Computed values

crystal & symmetry & method & remark & result & experimental value \\
\hline
KBi2FeO6 & P21 & r²SCAN & - & density 7.53 g/cm3; energy relative to competing phases 57 meV/atom; cohesive energy of the solid 4.06 eV atom⁻¹ & - \\
IrF6 & Im-3m & GGA-PBE & - & enthalpy of formation -1.5 eV atom⁻¹ & formation enthalpy -580 kJ/mol (cubic) \\
GeF4 & I-43m & r2SCAN+D4 & - & magnetic moment 0.0 μB/atom & - \\
TaNSe & R-3m & r2SCAN+rVV10 & - & enthalpy of formation -1.2 eV atom⁻¹ & - \\
Pd2HgSb2 & P21/m & r2SCAN+rVV10 & - & G 20 GPa; Young's modulus (Y) 54 GPa & - \\
Pr4Cu2O7 & C2/m & r²SCAN & 4f moments left out & magnetic moment 0.0 μB/atom & - \\
Na3Au2O4F & C2/m & r²SCAN & - & density 6.97 g/cm3; energy relative to competing phases 21 meV/atom; cohesive energy of the solid 3.52 eV atom⁻¹ & - \\
CsAgCl2 & P4/nmm & rev-vdW-DF2 & - & density 4.20 g/cm3; energy relative to competing phases -5 meV/atom & - \\
ordered Cs0.5Rb0.5Te & P4/mmm & r²SCAN & - & atomic volume 44 Å³ per atom & - \\
Ca2C & Fm-3m & r2SCAN+rVV10 & - & magnetic moment 0.0 μB/atom & - \\
LiMnFeO3 & C2221 & HSE & - & magnetic moment 0.0 μB/atom & - \\
CeFeRh6 & P4/mmm & r²SCAN & - & atomic volume 15 Å³ per atom & - \\
IrB & P63/mmc & r²SCAN & - & K_0 278 GPa & - \\
SbPCl4F6 & P4/n & r2SCAN+D4 & - & density 2.91 g/cm3; energy relative to competing phases 135 meV/atom & - \\
Cu2MoO4 & C2/c & r2SCAN+rVV10 & - & theoretical electronic band gap 0.9 eV & - \\
Cs2CoF5 & I4mm & r²SCAN & - & magnetic moment 0.0 μB/atom & - \\
EuAg4Al & P-6m2 & r²SCAN & - & atomic volume 21 Å³ per atom & - \\
perovskite YScO3 & - & an optimally tuned hybrid (PBE-based) & - & tuned percentage of short-range HF exchange 27.0 %; Wannier spread Ω of the orbital used for tuning 1.18 Å² & - \\
BaCd(SO4)2 & C2 & HSE & - & atomic volume 15 Å³ per atom & - \\
Sc3HfP & Pbcm & r²SCAN & - & magnetic moment 0.0 μB/atom & - \\
ZrVSb & P4/nmm & r²SCAN & - & magnetic moment 0.0 μB/atom & - \\
PbFCl-type CaHCl & - & AFQMC on cohesion (against r2SCAN+rVV10) & - & AFQMC correction to the cohesive energy -0.18 eV atom⁻¹ & - \\
SbO2F & P21/c & r2SCAN+rVV10 & - & atomic volume 12 Å³ per atom & - \\
NiSb3 & Im-3 & r2SCAN+rVV10 & - & atomic volume 24 Å³ per atom & - \\
BaNi2(PO4)2 & R-3 & r2SCAN+U & - & atomic volume 12 Å³ per atom & volume 11.98 Å³/atom (173 K, diffraction) \\
Fe2TeO6 & Cm & r2SCAN+rVV10 & - & enthalpy of formation -1.4 eV atom⁻¹ & - \\
Cr3Re2C3 & P-6m2 & r²SCAN & - & density 11.61 g/cm3; energy relative to competing phases 177 meV/atom; cohesive energy of the solid 5.91 eV atom⁻¹; Fermi-level density of states 0.53 per eV per atom & - \\
Te & I4/mcm & GGA-PBE & - & density 5.42 g/cm3; energy relative to competing phases 114 meV/atom; cohesive energy of the solid 2.30 eV atom⁻¹; Fermi-level density of states 0.31 per eV per atom & Te (P3121): cohesive energy 46 kcal/mol (heat of sublimation); Te (hexagonal-rhombohedral, P3121): density 6.24 g/cm³ (293 K) \\
Yb7As3 & P63mc & r²SCAN & - & density 8.75 g/cm3; cohesive energy of the solid 3.27 eV atom⁻¹; Fermi-level density of states 1.316 per eV per atom & - \\
Be7B3O7N3 & Pmm2 & GGA-PBE & - & density 3.11 g/cm3; energy relative to competing phases 90 meV/atom; cohesive energy of the solid 6.33 eV atom⁻¹ & - \\
orthorhombic LaS2 & - & r²SCAN & - & atomic volume 23 Å³ per atom & volume 22.93 Å³/atom (diffraction) \\
RbAcS2 & P63mc & HSE & - & theoretical electronic band gap 3.9 eV & - \\